NaGaSn [P63/mmc] was studied in TASK, where its calculated minimum direct band gap equals 0.378 eV.
Within HSE06+D3(BJ), trigonal Sn4TiS4Se6 [P3m1] (at 1 GPa) is found to have a calculated minimum direct band gap of 1.040 eV.
hexagonal ScSCl [P-6m2] was studied in LDA, where its calculated minimum direct band gap equals 1.286 eV.
In experiments on Lu2SiO5 (monoclinic C2/c), the optical gap is 6.22 eV (single crystal, 298 K, Ce-doped, (001) plate, linear extrapolation of absorption edge, optical transmission). monoclinic Lu2SiO5 [C2/c] was studied in HSE06, where its calculated minimum direct band gap equals 6.452 eV.
Within B3PW91, Ga4PAsSb2 [Pmm2] (+1.5% uniaxial strain along [010]) is found to have a calculated minimum direct band gap of 1.013 eV.
As measured, Ga0.75Al0.25N (alloy, P63mc) has a band gap of 3.95 eV (film, 106 nm, 300 K, spectroscopic ellipsometry). Within TASK, tetragonal ordered Ga0.75Al0.25N [I-42m] (-3% uniaxial strain along [001]) is found to have a calculated minimum direct band gap of 3.462 eV.
trigonal ZrSn3S3Se5 [P3m1] (on the lattice of TiSn3S3Se5) was studied in HSE06, where its calculated minimum direct band gap equals 1.531 eV.
Experiment gives Cu2CdGeS4 (orthorhombic wurtzite-like, Pmn21) a band gap of 2.05 eV (quoted from earlier experiment). Within HSE06, stannite Cu2CdGeS4 is found to have a calculated minimum direct band gap of 1.600 eV.